Simulation summary

## barium aluminum tantalate in P4/mmm
PET-OMat-S (machine-learned potential) results
remark: without LO-TO splitting
maximum zone-center phonon frequency (no LO-TO splitting): 678 1/cm

## gallium monophosphide in I-4m2
MS2 results
mean atomic volume: 16.3 Å^3/atom
experiment: GaP (F-43m): volume 20.24 Å³/atom (diffraction)

## Hf1 S2 Se2 Ti1, sheet
HSE06 results
remark: doubtful: the step to a band edge, which was taken from another method's bands, may not hold here
EA: 5.15 eV

## Hf1 O6 Sr2 Zr1 in I4/m, (001) biaxial strain, ε = +1.6%
MACE-MPA-0 (machine-learned potential) results
ΔE vs. the undeformed cell: 6.157 meV atom⁻¹
mean biaxial stress (tension positive): 4.263 GPa

## C1 Mo2 N1 Ti2 in I-4m2, (100) biaxial strain, ε = +1.2%
PET-OMAD-S (machine-learned potential) results
mean atomic volume: 12.5 Å^3/atom

## Co6 Fe1 Ni5 in P3m1
PBE results
density of states within about 0.4 eV of the Fermi energy: 1.052 states/eV per atom
spin polarization near EF: -60.34 %
largest on-site spin moment: 2.497 μ_B

## ordered NbAs0.5P0.5 in P1
PET-MAD-S 1.6 (machine-learned potential) results
mean atomic volume: 16.8 Å^3/atom

## Ag1 Au2 Cu1 Sn2 in Immm, (010) biaxial strain, ε = +1%
PBE results
density of states within about 0.2 eV of the Fermi energy: 0.368 states/eV per atom
mean biaxial stress (tension positive): 0.798 GPa

## Cr1 Hf1 N2 in P-6m2
PBE results
mean atomic volume: 10.1 Å^3/atom

## Al3 La3 N2 O6 in Cm, under uniaxial strain of +3% in the [010] direction, other dimensions fixed
PBEsol results
electron effective mass: 0.45 m₀

## Ag1 Fe1 O4 Si1 in Pnma
PBE+U results
unit cell dimension a: 10.57 Å
b: 6.117 Å
c-axis length: 5.141 Å

## Ge1 O8 Si1 Sn2 in Cmmm, (001) biaxial strain, ε = +3%
PBE results
maximum first-shell bond length around tin: 2.190 Å
strain component in the direction normal to (001): -1.767 %

## ordered CdSe0.25Te0.75 in P-4m2
PBE results
directional harmonic mean hole mass ⟨1/mh*⟩⁻¹: 0.132 m₀
Hill shear modulus: 13.35 GPa
Young's modulus E in the Hill approximation: 35.74 GPa
elastic stiffness coefficient c11: 58.66 GPa
elastic stiffness coefficient c12: 21.24 GPa

## Cd1 O8 W2 Zn1 in P2
PBE results
electron effective mass: 1.66 m₀

## ordered Sn0.25Si0.75C in P3m1, (0001) biaxial strain, ε = +1.5%
PBE0 results
theoretical energy gap: 2.82 eV

## Pb2HfZrO6 in P4mm
HSE06@PBE results
theoretical lowest direct band-gap energy E_dir: 3.701 eV